hybrid DFT (HSE06) gives Ga3AlP4 (I-42m) a calculated energy band gap of 2.29 eV.

hybrid DFT (HSE06) predicts that Bi5LaO9 (Cm) has a calculated energy band gap of 2.13 eV.

hybrid DFT (HSE06) gives MgCN2 (magnesium cyanamide) (R-3m) a calculated energy band gap of 5.05 eV.

hybrid DFT (HSE06) predicts that ZnMg2Te3 (Cmc21) has a calculated energy band gap of 3.03 eV.

r2SCAN+rVV10 predicts that Sc2TeS2 (Immm) has a calculated energy band gap of 1.04 eV.

r2SCAN+U predicts that R-phase bismuth ferrite has a calculated energy band gap of 2.58 eV.

hybrid DFT (HSE06) predicts that Ca3As2P (P-62m) has a calculated energy band gap of 0.47 eV.

Experiment gives ZrTe5 (Cmcm) a band gap of 0.04 eV (255 K, ARPES). rev-vdW-DF2 predicts that ZrTe5 (zirconium pentatelluride) (Cmcm) has a calculated energy band gap of 0.00 eV.

hybrid DFT (HSE06) gives aragonite-type lanthanum borate a calculated energy band gap of 6.68 eV.

hybrid DFT (HSE06) predicts that ScBi3O6 (Ia-3) has a calculated energy band gap of 3.25 eV.

hybrid DFT (HSE06) predicts that LiCaP (Pnma) has a calculated energy band gap of 2.03 eV.

hybrid DFT (HSE06) gives BaAlH5 (Pna21) a calculated energy band gap of 3.65 eV.